First-principles data

| Crystal | Symmetry | Case | lab value | Theory | Result |
|---|---|---|---|---|---|
| rhombohedral BiY₄NaTe₄ | R3̄m | - | - | DFT-r2SCAN | r2SCAN electron-phonon resistivity at room temperature in the lowest-resistivity direction 41.73 uOhm cm; resistivity anisotropy ρ_max/ρ_min (r2SCAN) 12.10; phonon contribution to the resistivity at 77 K (Ziman formula, r2SCAN meta-GGA) 12.05 uOhm cm; temperature coefficient of the phonon-limited resistivity at room temperature in r2SCAN 0.346 % per K; Drude relaxation time at room temperature (r2SCAN) 8.5 fs; unscreened plasma frequency ωp from the r²SCAN functional 3.09 eV |
| monoclinic gadolinium orthoborate (GdBO₃) | C2/c | - | volume 11.34 Å³/atom (293 K, diffraction) | DFT-r2SCAN | average volume per atom 11.3 Å³ per atom |
| δ-tungstic oxide | - | - | WO3 (P21/c): size of the birefringence 0.42 (single crystal, 298 K, maximum birefringence, modified Chaulnes method), refractive index 2.5 (single crystal, 298 K, mean of principal indices, modified Chaulnes method) | r2SCAN+U, of the electrons alone, at long wavelengths | double refraction 0.241; n 2.286 |
| rhombohedral BiLiSe₂ | R3̄m | temperature: 300, bands: hse06, carriers: holes, doping: 19 | - | r2SCAN's bands fitted to HSE06's (with spin-orbit coupling) | Eg used (HSE06+SOC) 0.83 eV |
| orthorhombic Mo₂Nb₂C₃ | Pmn2₁ | - | - | DFT-r2SCAN | total magnetic moment per atom 0.00 μB per atom |
| trigonal WRh₂O₆ | P321 | - | - | r2SCAN+U with the gap of HSE06, with independent particles | imaginary part of the film's refractive index at 365 nm 1.29; refractive index n of the film at 365 nm 3.46 |
| Ag2ZnSiTe4 | I-4 | temperature: 300 | - | DFT-r2SCAN | lattice thermal conductivity along the most conductive direction at room temperature (BTE, r2SCAN) 1.22 W/m-K; isotope-pure κph at room temperature, averaged over directions (BTE, r2SCAN) 1.24 W/m-K; 4ph scattering rate Γ_4ph normalised by the total rate for heat-carrying modes at room temperature (BTE with r2SCAN force constants) 23.6 %; phonon mean-free-path at a normalised accumulated thermal conductivity of 0.5 at room temperature (Peierls–Boltzmann equation, r²SCAN) 56.7 nm; aa component of the lattice thermal conductivity tensor at room temperature (BTE with r2SCAN force constants) 1.22 W/m-K; b-axis κl at room temperature obtained by solving the BTE with the r²SCAN functional 1.22 W/m-K |
| orthorhombic Ga₂NiCu₅S₈ | Imm2 | - | - | DFT-r2SCAN | ρ_calc 4.43 g/cm3; energy above the convex hull of competing phases 157 meV per atom; cohesive energy of the solid 3.72 eV per atom; density of states at the Fermi energy 0.58 per eV per atom |